InAlS3 (R3c)
functional: DFT (PBE)
density: 3.969 g/cm3
avg. NN distance r_NN: 2.445 Å
cell parameter a: 6.366 Å
lattice parameter c: 17.02 Å
average distance from Al to its 6 nearest neighbors: 2.465 Å

WS2 (P6_3/mmc), nanosheet, 2 layers
functional: HSEsol
E_vac − E_VBM: 5.7 eV
observed: WS2 (R3m): ionisation energy = 5.74 eV (film, 1 layer)

Mn2TiO4 spinel (Fd-3m)
functional: DFT (PBEsol)
remark: not the ground state
E_f: -2.1 eV/atom
observed: Mn2TiO4 (phase not stated): formation enthalpy = -1753.1 kJ/mol (298 K)

312 MAX phase Ti3C2Ge
functional: DFT (PBEsol)
cell parameter a: 3.064 Å
lattice parameter c: 17.71 Å
observed: a = 3.07, c = 17.76 Å